Computed values

LDA gives CoMnAs2 (Pmn21, no. 31) (4 GPa) an electronic DOS in a window of about ±0.2 eV centered on the Fermi energy of 0.844 states/eV per atom, a DOS spin polarization near EF of -63.23 % and a max. atomic spin moment ms of 1.194 μ_B.

LDA gives Ni2B (I4/mcm, no. 140) an electronic DOS in a window of about ±0.2 eV centered on the Fermi energy of 0.633 states/eV per atom.

BLYP predicts that ScPb2NbO6 (Amm2, no. 38) (biaxial ε∥ = -1%, (001) plane) (remark: doubtful) has an effective mass of electrons of 1.03 mₑ.

PBEsol gives Sn2Ge3SiN8 (Cm, no. 8) (biaxial ε∥ = +1.5%, (001) plane) a unit cell dimension a of 10.45 Å, a b of 6.031 Å, a unit-cell parameter c of 6.005 Å, a density ρ of 6.412 g/cm3, an average nearest-neighbor distance ⟨dNN⟩ of 1.963 Å and a shortest N nearest-neighbour distance of 1.906 Å.

LDA gives TaNb2 (Fmmm, no. 69) (biaxial ε∥ = -0.8%, (001) plane) a calculated bandgap energy of 0.00 eV.

In the lab, AuSe (C2/m) shows a volume of 23.11 Å³/atom (diffraction). PBE+D4 predicts that AuSe (P63mc, no. 186) has an average volume per atom of 25.0 Å³ per atom.

Measurements on Tl3AsSe3 (R3m) find a band gap of 1.3 eV. PBE0@PBE predicts that Tl3AsSe3 (R3m, no. 160) has a calculated bandgap energy of 1.90 eV.

PBE gives Mg2PCl (P3m1, no. 156) a Hill shear modulus of 14.69 GPa, an E_Hill of 40.05 GPa, a C11 of 88.63 GPa, a C12 of 35.87 GPa and a C13 of 22.95 GPa.

MACE-MPA-0+D3(BJ) (machine-learned potential) gives CdHgBe3Se5 (Imm2, no. 44) an average volume per atom of 21.1 Å³ per atom.

r²SCAN gives Cd6Sn2Se7Te (Pm) (remark: doubtful: it includes the strain energy of another functional's geometry) a formation energy per atom of -0.56 eV atom⁻¹.

PBEsol predicts that TaNb3Co8 (R3m) (remark: doubtful: it includes the strain energy of another functional's geometry) has a formation energy per atom of -0.21 eV atom⁻¹.

r²SCAN predicts that SnGeO4 (Cmmm, no. 65) has an average volume per atom of 10.7 Å³ per atom.

PET-OMat-S (machine-learned potential) predicts that In2GaSbAs2 (Imm2) has a Hill shear modulus of 26.05 GPa and an E_Hill of 65.98 GPa.

PBE predicts that Pt3PdGe2Si2 (Pm, no. 6) has an average volume per atom of 16.2 Å³ per atom.

MACE-MPA-0 (machine-learned potential) predicts that InGa3Al2Sb6 (Cm, no. 8) has a Hill shear modulus of 23.83 GPa and an E_Hill of 61.42 GPa.

LDA gives Ti5B2Si (I4/mcm, no. 140) an electronic DOS in a window of about ±0.4 eV centered on the Fermi energy of 1.279 states/eV per atom.

LDA gives AlBNP (P-6m2) (at 1 GPa) an average volume per atom of 14.4 Å³ per atom.

In experiments on SnSe (Pnma), the bulk modulus is 31 GPa (isothermal). LDA predicts that rock salt SnSe has a bulk modulus B of 60 GPa.

PBEsol predicts that WTiCN (P-3m1, no. 164) has a unit cell dimension a of 2.912 Å, a unit-cell parameter c of 11.02 Å, a density ρ of 10.58 g/cm3, an average nearest-neighbor distance ⟨dNN⟩ of 2.153 Å, a shortest W nearest-neighbour distance of 2.155 Å and a longest W bond length in the first coordination shell of 2.220 Å.

HSE06 gives a two-dimensional crystal of CdCoBr4 (in-plane εxx = εyy = +2%) a max. atomic spin moment ms of 2.702 μ_B.

rev-vdW-DF2 predicts that 1T-TiSSe (P3m1, no. 156) has a C13 of 12.44 GPa, a C33 of 44.41 GPa, a C44 of 15.35 GPa and a VRH Poisson's ratio of 0.214.

Measurements on unstrained CsGeI3 (R3m) find a volume of 42.79 Å³/atom (293 K, diffraction). PBEsol gives rhombohedral CsGeI3 (biaxial ε∥ = +0.5%, (11-20) plane) an average volume per atom of 41.7 Å³ per atom.

CHGNet 0.3.0 (machine-learned potential) predicts that Pb2TiMnO6 (P4/mmm, no. 123) (uniaxial strain ∥ [110]: -2.4%, transverse dimensions constant) has an energy relative to the unstrained structure of 5.292 meV atom⁻¹ and a longitudinal stress in uniaxial tension (+) or compression (−) of -5.955 GPa.

r2SCAN+rVV10 predicts that GeSn3O4 (P4mm, no. 99) has a unit cell dimension a of 3.736 Å, a unit-cell parameter c of 9.330 Å, a density ρ of 6.284 g/cm3 and an average nearest-neighbor distance ⟨dNN⟩ of 2.163 Å.